At the r2SCAN+U level, MnZr2Cl6 in No. 164 shows a calculated density of 3.63 g/cc and a formation energy ΔE_cp relative to the most competing phases of 24 meV/atom.
According to r2SCAN+rVV10, BeHCl in No. 20 has a net magnetization of 0.0 μ_B/atom.
At the DFT (r2SCAN) level, RbYbI3 in No. 62 shows a ΔH_f of -1.8 eV per atom.
According to r2SCAN+D4, Ge2ClF7 in R3m has an atomic volume of 18 Å3/atom.
According to DFT (r2SCAN), Sr3Pt3Bi4 in No. 220 has a ΔH_f of -0.7 eV per atom.
At the DFT (r2SCAN) level, ScRuZn in No. 63 shows a shear modulus G of 35 GPa and a Young's modulus of 96 GPa.
At the DFT (r2SCAN) level, Mn5C2 in No. 15 shows a highest magnetic moment on any atom of 3.01 Bohr magnetons, a saturation magnetization of 0.20 T, an absolute spin polarisation at the Fermi level of 13 % and an energy of the lowest non-ferromagnetic order relative to the ferromagnetic state of -97 meV per magnetic atom.
According to DD-r2SCANH with spin-orbit coupling, Li7N2Br in No. 166 has a theoretical E_gap of 3.3 eV.
According to r2SCAN+U, NaBiV2O6 in No. 107 has a calculated density of 5.56 g/cc.
At the r2SCAN+rVV10 level, KAgMn3Se4 in No. 35 shows a calculated density of 4.31 g/cc, a formation energy ΔE_cp relative to the most competing phases of 44 meV/atom and a cohesive energy (E_coh) of 3.69 eV per atom.
At the r2SCAN+rVV10 level, PbSn2Br6 in No. 148 shows a ΔH_f of -0.9 eV per atom.
Measurements on BiCrO3 (C2/c) find a saturation moment per atom of 0.01 μB (in a saturating field, approximate weak net moment of antiferromagnet, below 120 K). Measurements on BiCrO3 (monoclinic distorted perovskite, C2/c) find an ordered moment of 2.55 μB (powder, for Cr, neutron diffraction). At the DFT (r2SCAN) level, BiCrO3 in Pnma shows a highest magnetic moment on any atom of 2.38 Bohr magnetons, a saturation magnetization of 0.00 T and an energy of the lowest non-ferromagnetic order relative to the ferromagnetic state of -39 meV per magnetic atom.
According to DFT (r2SCAN), HgMo2F6 in No. 225 has a highest magnetic moment on any atom of 1.73 Bohr magnetons, a saturation magnetization of 0.00 T and an energy of the lowest non-ferromagnetic order relative to the ferromagnetic state of -140 meV per magnetic atom.
According to r2SCAN+rVV10, H4P2O7 in No. 1 (no spin) has a calculated density of 1.83 g/cc and a cohesive energy (E_coh) of 4.51 eV per atom.
In the lab, ZrOS (phase not stated) shows a density of 4.87 g/cm³. At the r2SCAN+D4 level, ZrOS in P3m1 shows a calculated density of 4.49 g/cc and a formation energy ΔE_cp relative to the most competing phases of 224 meV/atom.
At the DFT (r2SCAN) level, CuMnWO6 in P-421m shows a highest magnetic moment on any atom of 2.39 Bohr magnetons and a saturation magnetization of 0.00 T.